DFT results

Crystal; Symmetry; Case; lab value; Functional; Remark; Result
rocksalt cadmium(II) sulfide; -; +0.5% biaxial strain in the (110) plane; unstrained CdS (wurtzite, P63mc): band gap = 2.42 eV (at Γ); HISS; -; calculated band gap 1.64 eV
wurtzite aluminium arsenide; P6_3mc, #186; -; AlAs (F-43m): volume = 22.67 Å³/atom (diffraction); GFN1-xTB (tight binding); -; volume 21.7 Å³ per atom
IrGe; Pnma; -; volume = 15.37 Å³/atom (diffraction); HSE; -; volume 15.3 Å³ per atom
antifluorite magnesium methanide; -; +3% biaxial strain in the (001) plane, other dimensions held; -; GGA-PBEsol; doubtful; static dielectric constant 19.5
Sc6Sn2SiTe3; C2/m; -; -; r²SCAN; -; formation energy -1.04 eV per atom
La2ZnNiO6; R-3, #148; -; -; GGA-PBEsol; without LO-TO splitting; highest zone-center phonon frequency 646 cm⁻¹
Ta2Zr2Ru; I4/mmm; -; -; MACE-MPA-0 (machine-learned potential); -; "elastic constant C44 57.99 GPa; Poisson's ratio (Hill average) 0.339; longitudinal speed of sound in a polycrystal 4.019 km/s; transverse speed of sound in a polycrystal 1.985 km/s; elastic Debye temperature 248.0 K"
PdNiSn4; P4/mmm, #123; -; -; MACE-MPA-0 (machine-learned potential); -; "elastic constant C44 14.42 GPa; Poisson's ratio (Hill average) 0.371; longitudinal speed of sound in a polycrystal 3.646 km/s; transverse speed of sound in a polycrystal 1.649 km/s; elastic Debye temperature 196.2 K"
InGa2Zn; Pmmm, #47; -; -; r²SCAN+SOC; -; calculated band gap 0.00 eV
CaCdO2; R-3m, #166; -; -; r²SCAN; -; mean electron effective mass 0.31 electron masses
InScZnO4; R3m, #160; -; -; r²SCAN; -; formation energy -2.45 eV per atom
CoSbS4; C2/m, #12; -; -; r²SCAN+rVV10; -; volume 19.7 Å³ per atom